Compound & Space group & Case & Functional & Remark & Result & experiment \\
\hline
ZrNb$_2$N$_3$ & C2/m & - & DFT (PBEsol) & - & ΔH$_f$ -1.47 eV atom⁻¹ & - \\
InAl3O6 & Cm & +1% biaxial strain in the (001) plane & PBE+D3(BJ) & - & conduction-band effective mass 0.33 m_0 & - \\
PbMg2Se3 & P-3m1 & - & RPBE & - & frequency of the lowest Γ-point optical mode (negative values denote imaginary frequencies) 56.43 cm-1 & - \\
Pb$_2$SnSe$_3$ & I4/mmm & - & DFT (PBEsol) & - & lattice constant a 4.279 Å; c-axis length 18.16 Å; crystallographic density D$_x$ 7.695 g/cm^3; mean distance to the closest neighbouring atom 2.997 Å; minimum first-shell coordination distance d$_{min}$ of Sn 2.969 Å; longest Sn bond length in the first coordination shell 3.025 Å & - \\
CoCuAl$_2$ & Cmme & +1.5% (001) biaxial strain & DFT (PBE) & doubtful & out-of-plane strain normal to (001) -0.732 % & - \\
VPd$_3$Ni$_2$SiGe$_2$ & Pm & -2.4% (001) biaxial strain & DFT (PBEsol) & - & magnetic moment per atom 0.14 Bohr magnetons per atom & - \\
monoclinic WO3 & P21/c & +2% biaxial strain in the (001) plane & HSE06@PBE & - & computed E$_g$ (direct) 2.878 eV & unstrained WO3 (P21/c): smallest direct gap = 3.5 eV (direct optical gap, photoelectrochemical) \\
Ti$_8$Al$_4$CN$_3$ & P$\bar{3}$m1 & +1.5% (10$\bar{1}$0) biaxial strain & DFT (PBE) & - & electronic DOS in a window of about ±0.4 eV centered on the Fermi energy 0.465 states/eV per atom; energy difference ΔE with respect to the unstrained lattice 6.095 meV per atom; ⟨σ$_∥$⟩ (tension positive) 4.801 GPa & - \\
Ge$_3$C & P$\bar{4}$m2 & [100]–[001] shear strain: +2.4% & DFT (PBE) & - & mean distance to the closest neighbouring atom 2.181 Å; minimum first-shell coordination distance d$_{min}$ of C 2.109 Å; longest C bond length in the first coordination shell 2.137 Å & - \\
ordered Sn$_{0.125}$Si$_{0.375}$Ge$_{0.5}$ & P$\bar{4}$3m & +2% (001) biaxial strain & DFT (PBE) & - & energy difference ΔE with respect to the unstrained lattice 7.028 meV per atom; ⟨σ$_∥$⟩ (tension positive) 2.208 GPa & - \\
Mg2Al2O5 & P-1 & - & PBE0@PBE & - & computed energy gap 5.81 eV & - \\
Hf$_2$ZrO$_6$ & P$\bar{3}$m1 & - & DFT (PBEsol) & - & conduction-band effective mass 0.93 m_0 & - \\
CdZnO2 & R3m & - & PET-OMat-S (machine-learned potential) & - & frequency of the lowest Γ-point optical mode (negative values denote imaginary frequencies) 66.01 cm-1 & - \\
KFe$_2$Sb$_2$ & I4/mmm & - & DFT (PBEsol) & - & spin polarisation in the vicinity of the Fermi level 10.93 %; highest spin moment of any atom 2.067 μ_B & - \\
Cr$_2$HfTiN$_4$ & P2/m & - & revPBE & doubtful: it includes the strain energy of another functional's geometry & ΔH$_f$ -1.15 eV atom⁻¹ & - \\
MgZnHfSnO6 & R3 & - & PET-MAD-S 1.6 (machine-learned potential) & - & atomic volume 11.3 Å3/atom & - \\
CdSb & Pbca & - & PET-OMAD-S (machine-learned potential) & - & atomic volume 28.3 Å3/atom & volume = 28.46 Å³/atom (diffraction) \\
Sb$_2$SiWO$_8$ & Pm & - & rev-vdW-DF2 & - & orientationally averaged effective hole mass (harmonic average) 1.630 m_0 & - \\
diamond cubic Si & - & - & hybrid DFT (HSE06) & - & computed E$_g$ (direct) 3.341 eV & smallest direct gap = 3.5 eV (single crystal, approximate) \\
WMo & Cmmm & -4.5% biaxial strain in the (001) plane & PET-OMat-S (machine-learned potential) & - & frequency of the lowest Γ-point optical mode (negative values denote imaginary frequencies) 137.9 cm-1 & - \\
MnNiO6Ti2 & R3 & [11-20], [0001] shear strain component = +3.38% & HSEsol & - & highest spin moment of any atom 4.503 μ_B & - \\
Sn$_3$S$_2$Se & P$\bar{3}$m1 & - & PET-MAD-S 1.6 (machine-learned potential) & - & isotropic shear modulus μ (Hill approximation) 27.22 GPa; VRH-averaged elastic modulus E 69.81 GPa; elastic constant C$_{11}$ 88.53 GPa; elastic constant C$_{12}$ 30.31 GPa; elastic constant C$_{13}$ 41.67 GPa; elastic constant C$_{33}$ 75.99 GPa & - \\
La2Sn2O7 & Fd-3m & - & PBE0@PBE & - & computed E$_g$ (direct) 5.145 eV & optical gap = 3.93 eV (cubic, hydrothermal powder, 13 nm crystallites, from absorption edge, UV-vis diffuse reflectance) \\
ordered Mg$_{0.5}$Zn$_{0.5}$O & P3m1 & - & AM05 & - & atomic volume 12.0 Å3/atom & - \\
KCdSb & P4/nmm & - & AM05 & doubtful & frequency of the lowest Γ-point optical mode (negative values denote imaginary frequencies) 37.16 cm-1 & - \\
Cd2OS & P3m1 & - & DFT (PBE) & doubtful: it includes the strain energy of another functional's geometry & ΔH$_f$ -0.70 eV atom⁻¹ & - \\
Nb$_5$C$_2$N$_3$ & R$\bar{3}$m & +3% (10$\bar{1}$0) biaxial strain & DFT (PBE) & - & electronic DOS in a window of about ±0.2 eV centered on the Fermi energy 0.412 states/eV per atom; energy difference ΔE with respect to the unstrained lattice 31.31 meV per atom; ⟨σ$_∥$⟩ (tension positive) 14.62 GPa & - \\
MoRu$_3$ & P6$_3$/mmc & - & DFT (PBEsol) & - & electronic DOS in a window of about ±0.2 eV centered on the Fermi energy 0.912 states/eV per atom & - \\
CaSrZr$_2$O$_6$ & Cmmm & - & DFT (r2SCAN) & - & crystallographic density D$_x$ 4.947 g/cm^3; mean distance to the closest neighbouring atom 2.181 Å; lattice constant a 8.058 Å; b-axis length 8.125 Å; c-axis length 4.164 Å; average distance from the Ca site to its 12 nearest neighbors 2.900 Å & - \\
Ni$_3$Al$_4$ & C2/m & -0.5% axial strain in the [001] direction & DFT (PBE) & - & longest Ni bond length in the first coordination shell 2.519 Å; mean transverse strain ε$_{trans}$ 0.268 % & - \\
Mg$_2$GeSiN$_4$ & I$\bar{4}$ & external pressure of 2.5 GPa & GW (G₀W₀@PBE) & - & computed E$_g$ (direct) 4.890 eV & - \\
ordered Sn$_{0.5}$Ge$_{0.5}$O & R$\bar{3}$m & - & DFT (PBE) & - & atomic volume 15.0 Å3/atom & - \\